IrO₂ (iridium(IV) oxide) (P4₂/mnm), (101) face, thickness t = 5.2 Å by r2SCAN -> surface energy σ 1.9 J/m²
V-phase Sc₂AlSi₂, (100) face, thickness t = 16.4 Å by PBEsol -> DOS within ~0.2 eV of EF 0.468 states/eV per atom
indium aluminum nitride In₂AlN₃ (P6₃mc), neutral vacant Al site, 48-atom supercell, referenced to the pure elements by r2SCAN+D3(BJ)-ATM -> E_f 8.2 eV
sodium thallium oxide NaTlO₂ (P6₃/mmc), Pb dopant on a Na site, on 1 of 8 sublattice sites by r2SCAN+rVV10+SOC (remark: doubtful) -> ΔE_sub 2.1 eV
InAl5As6 (C2), neutral As vacancy (next to 4 Al), 48-atom cell by LDA -> total magnetic moment per cell 0.934 μB, maximum site-projected spin moment 0.045 μB
PtAu2Zn (P4mm), Ni substituting for Zn, 1 in 8 by HSE06 (remark: doubtful) -> ΔE_sub 1.1 eV
ZrSn3S5BrTe2 (P1), middle pair by r2SCAN -> minimum Br–Br separation 6.419 Å
TiNi2Al (Fm-3m), Pb substituting for Al, 1 in 8 by r2SCAN+rVV10 (remark: doubtful: it includes the strain energy of another functional's geometry) -> ΔE_sub 2.0 eV
LuTaO₄ (lutetium orthotantalate) (C2/m) by TPSSh -> calculated largest energy gap near the Fermi level 4.873 eV, calculated energy gap between occupied and unoccupied states 4.873 eV
Nb2Sn2S7Se (P3m1), neutral S vacancy (site 6 of 7), 36-atom cell by r2SCAN+D3(BJ) -> mean outward relaxation of the nearest neighbours around the defect 0.375 Å, largest displacement magnitude among host-lattice atoms 0.412 Å
Nb-Mo-Cu-Al compound Nb₃MoCu₂Al₆ (P3m1) by PET-OMat-S (machine-learned potential) -> polycrystalline transverse sound velocity 3.918 km s⁻¹, Debye temperature (elastic) 523.5 K
Hf-Co-Ga compound Hf₂Co₄Ga₃ (C2/m), (010) face, thickness t = 4.3 Å by PBEsol -> average distance from each atom to its closest neighbor 2.417 Å, film thickness t from the outermost nuclear positions 2.413 Å, minimum atomic pair distance r_min 2.406 Å
Sr-Pd-Al compound SrPd₂Al (Pmmn), (010) face, thickness t = 6.9 Å by PET-MAD-S 1.6 (machine-learned potential) -> surface energy σ 1.2 J/m²
KFeAgF6 (C2) by HISS -> calculated largest energy gap near the Fermi level 4.232 eV, calculated energy gap between occupied and unoccupied states 4.232 eV, maximum site-projected spin moment 4.262 μB
Hf₄SeS (P6̄m2) by HSEsol -> DOS within ~0.4 eV of EF 0.365 states/eV per atom
V-Ni-Ga compound V₄NiGa (Cmmm), (100) face, thickness t = 7.8 Å by HISS+SOC -> calculated band-gap energy 0.0 eV
ThSi2-type yttrium disilicide (I4₁/amd), Ag dopant on a Si site, x_Ag = 25% by PBEsol -> DOS within ~0.4 eV of EF 0.356 states/eV per atom
TiV2Sn (P42/mmc), Nb substituting for Ti, 12.5% Nb by r2SCAN -> lattice parameter along the a axis 5.077 Å, lattice parameter c 4.951 Å, volume change per atom 0.384 %
strontium calcium oxide Sr₄CaO₅ (I4/m), (001) face, thickness t = 5.1 Å by PBEsol -> E_vac − E_CBM 1.2 eV
Au2Cu2SnSb (I4mm), (100) surface, 6.2 Å film by PET-MAD-S 1.6 (machine-learned potential) -> surface energy σ 0.8 J/m²
Cu3Nb2O8 (P-1), Ca substituting for Cu (site 1 of 2), 1 in 6 by HSE06 (remark: not the ground state; doubtful) -> calculated largest energy gap near the Fermi level 2.969 eV; vs measured: Cu3Nb2O8 (P-1): band gap 2.5 eV (film, 145 nm, 295 K, UV-vis absorption edge)
beta-YDS, Ru dopant on a Si site, on 1 of 6 sublattice sites by PBEsol -> ΔE_sub 8.1 eV
cadmium mercury zinc telluride Cd₂HgZn₂Te₅ (Cm), neutral vacant Zn site (site 1 of 2), 30-atom supercell, referenced to the pure elements by PET-OMat-S (machine-learned potential) -> E_f 1.9 eV
magnesium titanium bismuth oxide Mg₆Ti₁₁BiO₃₀ (P1) by LDA+U -> calculated energy gap between occupied and unoccupied states 0.148 eV
Cs2VCl4Br2 (I4/mmm), (100) surface, 11.0 Å film by HSE12s -> calculated band-gap energy 2.2 eV
Rh-Co-Ni compound RhCo₃Ni₂ (P3m1), (112̄0) face, thickness t = 7.6 Å by r2SCAN -> surface energy σ 2.3 J/m²
Zr-Pt-Pd-Zn compound Zr₃Pt₂PdZn₃ (P6̄2m), (101̄0) face, thickness t = 18.6 Å by r2SCAN+SOC -> calculated band-gap energy 0.0 eV
Rh-Ni-Zn-In compound Rh₄NiZnIn₂ (P4/mmm), Ag dopant on a Zn site, on 1 of 4 sublattice sites by BEEF-vdW -> DOS within ~0.4 eV of EF 0.716 states/eV per atom, near-EF spin polarization -36.72 %, total magnetic moment per cell 8.074 μB, maximum site-projected spin moment 0.917 μB
CsRb₃Br₄F₄ (Amm2) by PBEsol -> static εr 9
scandium copper silicide ScCu₂Si (Cmcm), Sb dopant on a Si site, on 1 of 8 sublattice sites by MACE-MPA-0 (machine-learned potential) -> ΔE_sub 0.7 eV
PtAg5 (P-62m), (10-10) surface, 17.0 Å film by LDA (remark: doubtful: it includes the strain energy of another functional's geometry) -> surface energy σ 1.5 J/m²
scandium palladium silicide ScPdSi (P31m) by LDA -> DOS within ~0.4 eV of EF 0.548 states/eV per atom